| crystal | space group | theory | remark | net magnetic moment μ [μB per atom] | expt. |
|---|---|---|---|---|---|
| Mn2CoIn | F-43m, no. 216 | r²SCAN+rVV10 | not the ground state | 2.07 | saturation moment per atom = 0.475 μB (polycrystal, 5 K, SQUID) |